Simulation summary

Q: What does HSE06 give for Na2SO3 (sodium sulfite) (P-3, no. 147)?
A: The formation energy is -1.7 eV atom⁻¹.
In the lab, it shows a formation enthalpy of -1123 kJ/mol, or -1.9399 eV/atom (298.15 K).

Task: estimate the PBEsol+DMFT at 600 K with a fixed double counting result for CoNi3Si2 (P-3m1) (double counting: fixed, kelvin: 600).
Answer: magnetic-ion character at the poorer band edge in DMFT, set to 0 if gapless or if a wide band determines the gap 0.0 %

Task: estimate the r2SCAN result for BaFeAs2 (P21/m, no. 11).
Answer: largest local moment 2.96 Bohr magnetons, magnetization 0.00 T, unsigned degree of spin polarisation at EF 0.0 % and energy by which FM order is favored over the best competing order -313 meV per magnetic atom

Task: estimate the r2SCAN result for CuAlCl4 (cuprous aluminum tetrachloride) (P-42c, no. 112).
Answer: mean atomic volume 25 Å^3/atom
Experiment gives CuAlCl4 (Pna21) a volume of 25.06 Å³/atom (293 K, diffraction).

Q: What does r²SCAN fit to orders, Monte Carlo give for CrThSe3 (Pnma)?
A: The Curie point from a fit to magnetic orderings is 88 K.

Q: What does r2SCAN give for Cs2BiClF4 (Amm2, no. 38)?
A: The theoretical density is 5.15 g/cm³, the ΔE vs. competing phases is 21 meV atom⁻¹ and the crystal binding energy relative to isolated atoms is 3.67 eV atom⁻¹.

Task: estimate the r2SCAN result for ScNi4B2 (I41/amd).
Answer: formation energy -0.5 eV atom⁻¹

Q: What does r2SCAN give for Zr5AgPb3 (P63/mcm)?
A: The mean atomic volume is 22 Å^3/atom.

Q: What does r2SCAN give for LuCoTe (F-43m, no. 216)?
A: The theoretical band gap is 1.0 eV.

Q: What does r²SCAN+rVV10 give for CaSn2F6 (P-1, no. 2)?
A: The net magnetic moment μ is 0.0 Bohr magnetons per atom.

Q: What does r²SCANh give for NaRhS2 (R-3m)?
A: The theoretical band gap is 1.9 eV.

Q: What does r2SCAN give for Ba2BeAs2 (Ibam, no. 72)?
A: The formation energy is -1.1 eV atom⁻¹.

Task: estimate the HSE06 result for Mg2GaTaO6 (R3, no. 146).
Answer: theoretical minimum direct energy gap 5.97 eV, theoretical density 6.32 g/cm³ and ΔE vs. competing phases 43 meV atom⁻¹

Q: What does PBE give for Rb3LuCl6 (P21/c, no. 14)?
A: The theoretical minimum direct energy gap is 5.23 eV.

Q: What does r²SCAN+U give for Fe3OsO8 (P-3m1)?
A: The formation energy is -1.4 eV atom⁻¹.

Q: What does r²SCAN+rVV10 give for La2PoI2 (R-3m, no. 166)?
A: The net magnetic moment μ is 0.0 Bohr magnetons per atom.

Q: What does r²SCAN+U give for CaIrO3-type sodium nickel fluoride?
A: The net magnetic moment μ is 0.0 Bohr magnetons per atom.
As measured, NaNiF3 (phase not stated) has a saturation moment per atom of 0.0118 μB (in a saturating field, 77 K, weak ferromagnetic moment of canted antiferromagnet).

Task: estimate the r2SCAN result for TiWB2 (Amm2).
Answer: bulk modulus K 295 GPa

Task: estimate the r2SCAN result for LiPd2Pb (Fm-3m).
Answer: net magnetic moment μ 0.0 Bohr magnetons per atom

Task: estimate the r2SCAN result for FeSbO4 (iron antimonate) (Cm, no. 8).
Answer: largest local moment 3.91 Bohr magnetons, magnetization 0.29 T and energy by which FM order is favored over the best competing order -112 meV per magnetic atom

Q: What does r²SCAN+U give for Cs2MgFeO4 (I-4)?
A: The mean atomic volume is 18 Å^3/atom.

Q: What does PBE give for Fe3Ge (Pm-3n, no. 223)?
A: The largest local moment is 2.39 Bohr magnetons, the magnetization is 1.69 T, the unsigned degree of spin polarisation at EF is 29 % and the energy by which FM order is favored over the best competing order is 143 meV per magnetic atom.
When Fe3Ge (Pm-3m) is measured, the ordered moment is 2.2 μB (for Fe, by magnetisation measurements). When Fe3Ge (ε (hexagonal), P63/mmc) is measured, the saturation moment per atom is 1.65 μB.

Task: estimate the r2SCAN result for Tl2Fe5O9 (P-3m1, no. 164).
Answer: mean atomic volume 13 Å^3/atom

Task: estimate the r2SCAN result for La2CuFeO6 (P21/c).
Answer: formation energy -2.5 eV atom⁻¹